Calculated properties

Compound & Symmetry & System & Method & Remark & Result & lab value \\
\hline
YV2Sn2 & I4/mmm & on the lattice of YV2Ge2 & PBEsol & without LO-TO splitting & highest optical phonon frequency at Γ 355 cm⁻¹ & - \\
Ag2ZnSiS4 & No. 121 & - & WC & - & theoretical direct band gap 1.191 eV & Ag2ZnSiS4 (Pc): optical gap = 3.28 eV (at an unstated temperature, by diffuse reflectance spectroscopy) \\
MgHfO3 & No. 148 & - & SevenNet-l3i5 (machine-learned potential) & - & ΔE_f -3.18 eV atom⁻¹ & - \\
ZrIrLiAl & No. 216 & cell parameters taken from ZrIrCuAl & HSE06 & without LO-TO splitting & highest optical phonon frequency at Γ 428 cm⁻¹ & - \\
Pt3S4O2 & No. 146 & - & LDA & doubtful: it relaxed to a cell whose proportions differ from the given one's by over 8% & highest Γ-point phonon frequency of the simulation cell 437.0 cm⁻¹ & - \\
AgInSn & Amm2 & - & PBEsol & without LO-TO splitting & highest optical phonon frequency at Γ 126 cm⁻¹ & - \\
Ba3Sr3S2Se4 & No. 5 & - & HISS & - & directionally averaged hole effective mass (harmonic mean) 0.567 mₑ; Voigt–Reuss–Hill shear modulus 27.52 GPa; aggregate Young's modulus Y (VRH) 68.46 GPa; highest Γ-point phonon frequency of the simulation cell 203.6 cm⁻¹; mixing enthalpy with respect to Immm Ba3SSe2 and Immm Sr3SSe2 16.34 meV per atom; Poisson's ratio (Hill) 0.244 & - \\
Ga3AlN3P & P3m1 & - & PET-OMat-S (machine-learned potential) & - & frequency of the lowest Γ-point optical mode (negative values denote imaginary frequencies) 85.14 cm⁻¹ & - \\
epsilon-Ti2N & - & - & HSE06 & - & V/N 12.1 A^3/atom & volume = 12.37 Å³/atom (diffraction) \\
Ba2PbO4 & No. 55 & - & HSE06 & without LO-TO splitting & highest optical phonon frequency at Γ 536 cm⁻¹ & - \\
Hg7Se6Te & No. 160 & at p = 1 GPa & r²SCAN & - & (V − V_0)/V_0 -1.955 % & - \\
Al2Te5 & No. 36 & - & LDA & - & theoretical band gap E_g 1.00 eV & - \\